Ba2BiNbO6 in I4/m; HSE06@PBE; computed band gap 3.53 eV; vs expt.: Ba2BiNbO6 (double perovskite, R-3): band gap 2.8 eV (film, 300 K, UV-vis-NIR absorption)
AlBN2 in C2; PBEsol; density 3.071 g/cm³; mean distance to the nearest neighbour 1.557 Å; lattice constant a 8.359 Å; lattice constant b 4.866 Å; lattice constant c 5.932 Å; β of the conventional cell 117.8 °
PdNi3Si4 in Pm; PBE; density 6.324 g/cm³; mean distance to the nearest neighbour 2.322 Å; lattice constant a 5.308 Å; lattice constant b 3.375 Å; lattice constant c 5.788 Å; β of the conventional cell 90.29 °
AuPtSn2 in P-3m1; PBE; formation energy -0.36 eV/atom
Cd3ZnS2Se2 in Pm, -1.2% biaxial strain in the (001) plane; HSE06@PBE; computed smallest direct gap 1.785 eV
Na4O4Sn in P-1, -3% uniaxial strain along [001]; PET-MAD-S 1.6 (machine-learned potential); energy relative to the unstrained cell 2.185 meV/atom; uniaxial stress, positive in tension -1.550 GPa
Cd5HgSe8Zn2 in P3m1, +1% uniaxial strain along [0001]; Stillinger-Weber (force field); volume 26.5 Å³/atom
AlO4Ta in P-4m2; PBE; lattice constant a 3.415 Å; lattice constant c 5.197 Å; density 7.449 g/cm³; mean distance to the nearest neighbour 1.922 Å; shortest distance from O to its first shell of neighbours 1.920 Å; longest distance from O to its first shell of neighbours 1.924 Å; vs expt.: AlO4Ta (alumotantite, Pbcn): density 7.47 g/cm³
CdCo4O5 in Cm; PBEsol; density 6.198 g/cm³; mean distance to the nearest neighbour 1.923 Å; lattice constant a 10.52 Å; lattice constant b 3.173 Å; lattice constant c 7.844 Å; β of the conventional cell 118.8 °
hexagonal B2Ti; PBEsol; lowest optical phonon at the zone centre (negative if imaginary) 525.6 cm⁻¹
ordered Sc0.5In0.5N in P4/mmm; HSE06; computed band gap 1.68 eV
Ir2O5Sr2 in P4/mmm; PBEsol; net magnetic moment 0.18 μB/atom